Simulation summary

Ca2BiBr (space group R-3m) by HSE06 -> calculated E_g 1.08 eV
Ag(100)/MgO/NiO/MgO under 0.3% compressive strain by PBE+U -> work function Φ 3.06 eV, E_ordering 77.1 meV, film force per width F/w -2.91 N/m, interfacial work of separation 0.349 J m⁻²
α-cadmium monouranate by r2SCAN+rVV10 -> mass per unit volume 9.21 g cm⁻³, formation energy ΔE_cp relative to the most competing phases -65 meV per atom, E_coh per atom 5.81 eV/atom
In4AsSb3/AlGa3Sb4 (anion first, ε = +0.6% in AlGa3Sb4) by PBEsol -> absolute value of the barrier strain 3.91 %
HO–Si(NH)–O–Si–OH dimer on a surface strained by −1% by PBE -> energy cost of strain and steric crowding 0.52 eV per dimer, ionisation potential 4.47 eV
Ba2PCl (space group Fd-3m) by r2SCAN+rVV10 -> volume per atom 34.9 Å3/atom; vs lab value: Ba2PCl (R-3m): volume 35.15 Å³/atom (diffraction)
NiPtGe (space group Pnma), compare: structure by LDA -> V_LDA 13.02 Å3/atom, LDA-calculated formation enthalpy ΔH_f at 0 K -0.399 eV/atom
GaP grown at 1000 °C (anion share 0.58) with Be at a doping level of 10^19 cm⁻³ by VASP (PBEsol) -> log10 of the p-type carrier density in 1/cm³ 19.00, acceptor binding energy 0.0392 eV, supersaturation of the dopant -0.682 eV
LuYTe3 (space group R-3) by HSE06 -> calculated E_g 1.56 eV
Bi impurity in strained Si(001) under Sb (ε = −2%, Δμ_Sb = −0.29 eV) by r²SCAN -> surface formation energy 0.638 J m⁻², clearing chemical potential -1.02 eV, distance to the nearest phase boundary 0.73 eV
Si–CH2–Si dimer capped with H (left) and F (right) at +1 percent applied strain by VASP (PBE, half hole) -> Si 2p CLS (left atom) 0.44 eV, Si 2p chemical shift for the right-hand atom 1.41 eV
RbNaTiO3 (space group Cmcm) by r²SCAN -> net magnetization 0.00 μB/atom